Computed values

| Compound | Symmetry | Case | Functional | Remark | Result | measured |
|---|---|---|---|---|---|---|
| Cr1 In2 O8 Si1 | Amm2 | - | r2SCAN | - | density 4.70 g cm⁻³; atomization energy per atom 5.03 eV atom⁻¹ | - |
| magnesium platinum antimonide MgPt2Sb | Fm-3m | - | r2SCAN | - | density 12.81 g cm⁻³; energy relative to competing phases 201 meV per atom; atomization energy per atom 4.40 eV atom⁻¹; Fermi-level density of states 0.30 per eV per atom | - |
| Ag2BiTaO6 | R-3 | (11-20) surface | r²SCAN+rVV10 | - | E_vac − E_VBM 6.28 eV | - |
| Rh3In-covered osmium (0001) strained by −2% and held at 150 °C under 10000 Pa | - | - | PBE | counted from water less hydrogen | energy of O* 1.06 eV | - |
| ordered Ga0.5Al1.5O3 | R3 | - | HSE06 | - | calculated minimum direct energy gap 6.90 eV | Ga0.5Al1.5O3 (alloy, R-3c): band gap 7.88 eV (film, XPS energy-loss onset) |
| scandium ruthenium germanide ScRuGe | P-62m | - | r2SCAN | - | density 7.51 g cm⁻³; atomization energy per atom 5.58 eV atom⁻¹; Fermi-level density of states 0.276 per eV per atom | - |
| calcium thorium germanide CaThGe3 | P-4m2 | - | r2SCAN | - | density 6.87 g cm⁻³; energy relative to competing phases 30 meV per atom; atomization energy per atom 4.61 eV atom⁻¹; Fermi-level density of states 0.39 per eV per atom | - |
| NiInSb | R-3m | - | r2SCAN | - | formation energy from the elements -0.17 eV atom⁻¹ | - |
| lead metastannate | R-3 | - | r²SCAN+rVV10 | - | mh* along the heaviest direction 1.76 mₑ; VB1–VB2 splitting at the VBM 0.84 eV; minimum energy separation to the next conduction band for states near the CBM 0.76 eV; closest approach in energy of the top valence band to the next lower band around the VBM 0.51 eV | - |
| Li-Nb-Rh-Pt compound Li2Nb8Rh7Pt2 | I4/mmm | - | r²SCAN+rVV10 | - | formation energy from the elements -0.44 eV atom⁻¹ | - |
| B2 C1 Rh2 Sm1 | P4/mmm | - | r2SCAN | - | formation energy from the elements -0.54 eV atom⁻¹ | - |
| actinium aluminum germanide AcAlGe | I41md | (110) surface plane | r2SCAN | - | E_surf 0.93 J/m^2 | - |